Calculated properties

With DFT (r2SCAN), we obtain for PrMnSi (space group P4/nmm) a C11 of 149 GPa, a C12 of 30.9 GPa, a C13 of 47.9 GPa, a C33 of 106 GPa, a C44 of 52.4 GPa and a C66 of 66.5 GPa.
With hybrid DFT (HSE06), we obtain for AlBiO3 (space group R-3c, #167) a calculated energy band gap of 3.6 eV.
Calculations on ZnRhNi2C (space group P4/mmm, #123) with DFT (r2SCAN) yield an interband ε_2 at 0.5 eV of 22, an interband ε_2 at 0.75 eV of 39, an interband ε_2 at 1 eV of 37, an interband ε_2 at 1.25 eV of 34, an interband ε_2 at 1.5 eV of 24 and an interband ε_2 at 2 eV of 17.
Calculations on Ru2FeNb (space group Fm-3m, #225) with DFT (r2SCAN) yield a spectral reflectance R(λ) at 450 nm of 62 %, a spectral reflectance R(λ) at 550 nm of 54 %, a spectral reflectance R(λ) at 633 nm of 53 % and a spectral reflectance R(λ) at 650 nm of 54 %.
Calculations on Y2Ru4Ge3P (space group P4mm) with DFT (r2SCAN) (remark: metallic, and in good metals electrons carry most of the heat) yield a bulk modulus divided by modulus of rigidity of 1.95, a longitudinal sound velocity of 5.63 km s⁻¹, a transverse wave speed c_T of 3.10 km s⁻¹, a mean acoustic wave velocity of 3.46 km s⁻¹, a Debye temp. of 400 K and a minimal lattice thermal conductivity (k_min) of 0.99 W m⁻¹ K⁻¹.
With r2SCAN+rVV10 shifted to the HSE06 gap, we obtain for BaWS4 (space group I41/a) a calculated optical absorption onset relative to E_g of 0.08 eV, a lowest photon energy with direct absorption coefficient α_dir ≥ 10 μm⁻¹ of 2.80 eV, a 589 nm absorption coefficient due to k-conserving transitions of 0.00 per μm and a theoretical maximum power conversion efficiency of a 0.5 μm thick solar cell from direct absorption of 14.5 %.
With DFT (r2SCAN), we obtain for NiCo (space group C2/m, #12) an interband ε_2 at 0.5 eV of 40, an interband ε_2 at 0.75 eV of 34, an interband ε_2 at 1 eV of 35, an interband ε_2 at 1.25 eV of 36, an interband ε_2 at 1.5 eV of 34 and an interband ε_2 at 2 eV of 29.
With DFT (r2SCAN), we obtain for barium bismuthate (BaBiO3) (space group R3, #146) an electron density-of-states effective mass of 5.2 m_0, a CB effective density of states at 300 K of 3e+20 cm⁻³, a splitting between the lowest and second-lowest conduction bands of 1.72 eV, a m_h* of 5.0 m_0, a hole DOS effective mass of 13 m_0 and an effective valence band density of states (300 K) of 1.2e+21 cm⁻³.
With DFT (r2SCAN), we obtain for Sn3GaCa3 (space group C2/m, #12) a Bader partial charge averaged over Ca sites of 1.35 e, a Bader partial charge averaged over Ga sites of -0.50 e and a Bader partial charge averaged over Sn sites of -1.19 e.
Calculations on Bi2Ni (space group Pnma, #62) with r2SCAN+rVV10 yield a smallest nickel–nickel separation d_min of 2.63 Å and a minimum nickel–bismuth bond distance d_min of 2.70 Å.
Measurements on Zn2Eu2As3 (C2/m) find a volume of 23.24 Å³/atom (173 K, diffraction). With DFT (r2SCAN), we obtain for Zn2Eu2As3 (space group C2/m, #12) a volume of 23 Å3/atom.
With DFT (r2SCAN), we obtain for Al2Cu3NiZr2 (space group P3m1, #156) a colour parameter L* of 76, a redness (a*) of -2, a CIELAB b* of -1 and a metric chroma C*_ab of 2.
With DFT (r2SCAN), we obtain for InY3O (space group C2/c, #15) a real part of the dielectric function at 633 nm of 0.40 and an imaginary part of the relative permittivity at 633 nm of 14.
With DFT (r2SCAN), we obtain for Sb-121 Mossbauer data on AlV4C2Sb (space group P-6m2, #187) a Sb isomer shift δ (vs. InSb) of 0.15 mm/s, a quadrupole coupling eQV_zz at the Sb site of 10.70 mm/s, a Sb-site V_zz of -24.4 ×10²¹ V/m² and an asymmetry parameter of the electric field gradient at Sb of 0.03.
With DFT (r2SCAN), we obtain for In12La3Ca (space group P4/mmm, #123) a volume of 27 Å3/atom.
Calculations on ZnMoTiHf (space group P4mm, #99) with DFT (r2SCAN) yield a 5d orbital population per Hf atom (occupied states) of 3.2, an occupied Hf 5d band centre relative to E_F of -1.87 eV, a 3d orbital population per Ti atom (occupied states) of 2.9, an occupied Ti 3d band centre relative to E_F of -1.37 eV, a 4d orbital population per Mo atom (occupied states) of 5.5 and an occupied Mo 4d band centre relative to E_F of -1.69 eV.
Calculations on Ta3ZrMg4N8 (space group R-3m, #166) with DFT (r2SCAN) yield a ρλ along the worst axis of 39.7 ×10⁻¹⁶ Ω m².
Calculations on MnRb2P2S6 (space group P2_1/c, #14) with r2SCAN+rVV10 yield a C11 of 79.9 GPa, a C12 of 9.0 GPa, a C13 of 9.7 GPa, a C22 of 35.5 GPa, a C23 of 15.2 GPa and a C33 of 28.1 GPa.
With DFT (r2SCAN), we obtain for SnAuTi4C2 (space group P-6m2, #187) an avg. Bader vol. (Ti) of 9.6 Å3, an avg. Bader vol. (Au) of 24.2 Å3, an avg. Bader vol. (Sn) of 25.3 Å3 and an avg. Bader vol. (C) of 13.5 Å3.
Calculations on C4H8ClLiO2 (space group P2_12_12_1, #19) with r2SCAN+rVV10 yield a m_h* along c of 10 m_0, a hole mass along the a-axis of 14 m_0 and a b-axis hole mass m_h,b of 20 m_0.
With DFT (r2SCAN), we obtain for cubic zirconium vanadate (space group Pa-3, #205) an abs(C_Q) for V of 2.94 MHz and a highest pure quadrupole resonance frequency of vanadium of 0.630 MHz.
Calculations on CuScGeSe3 (space group Cmcm) with DFT (r2SCAN) yield an E_f of -0.8 eV per atom.
Calculations on PbBaGeS4 (space group P2_1/m, #11) with r2SCAN+rVV10 yield a volume of 26 Å3/atom.
With r2SCAN shifted to the HSE06 gap, we obtain for PaRb2CsO4 (space group C2/m, #12) a lowest photon energy with direct absorption coefficient α_dir ≥ 1 μm⁻¹ of 4.60 eV, a calculated optical absorption onset relative to E_g of 0.35 eV, a lowest photon energy with direct absorption coefficient α_dir ≥ 10 μm⁻¹ of 5.41 eV, a 589 nm absorption coefficient due to k-conserving transitions of 0.00 per μm and a theoretical maximum power conversion efficiency of a 0.5 μm thick solar cell from direct absorption of 0.0 %.
With DFT (r2SCAN), we obtain for MgY2 (space group P4/mmm, #123) an optical absorption per unit volume of a small spherical particle in water between 400 and 700 nm of 20 μm²/μm³ and an optical absorption per unit volume of a small spherical particle in water between 700 and 1350 nm of 7.1 μm²/μm³.
With DFT (r2SCAN), we obtain for CsK2HoP2O8 (space group P-3m1, #164) an incompressibility of 62 GPa.
Calculations on In5AgSe8 (space group C2, #5) with r2SCAN+rVV10 yield a Bader partial charge averaged over Ag sites of 0.28 e, a Bader partial charge averaged over In sites of 1.11 e and a Bader partial charge averaged over Se sites of -0.73 e.
With DFT (r2SCAN), we obtain for Pt8PdRh4 (space group C2/m, #12) a size of the spin moment per rhodium atom with spin-orbit interaction included of 0.81 μB, a size of the spin moment per palladium atom with spin-orbit interaction included of 0.25 μB, a size of the spin moment per platinum atom with spin-orbit interaction included of 0.29 μB and a spin contribution to the total magnetic moment with SOC of 5.62 μB per formula unit.
With DFT (r2SCAN), we obtain for NpAg5S5 (space group C2/m, #12) a volume of 21 Å3/atom.
With r2SCAN+rVV10, we obtain for C10H7CuN7O (space group P-1, #2) a volume of 11 Å3/atom.
With r2SCAN+rVV10, we obtain for MgK2SiTe4 (space group I-42m, #121) an electron density-of-states effective mass of 0.40 m_0, a CB effective density of states at 300 K of 6.2e+18 cm⁻³, a splitting between the lowest and second-lowest conduction bands of 1.96 eV, a m_h* of 0.90 m_0, a hole DOS effective mass of 1.4 m_0 and an effective valence band density of states (300 K) of 4.2e+19 cm⁻³.
With r2SCAN+rVV10, we obtain for BiK2Cs4P (space group P-6m2, #187) a 5p orbital population per Cs atom (occupied states) of 6.0, a mean energy of the filled cesium 5p states measured from the valence band edge of -9.95 eV, a 3p orbital population per K atom (occupied states) of 6.0, a mean energy of the filled potassium 3p states measured from the valence band edge of -15.00 eV, a 6s orbital population per Bi atom (occupied states) of 1.8 and a mean energy of the filled bismuth 6s states measured from the valence band edge of -8.94 eV.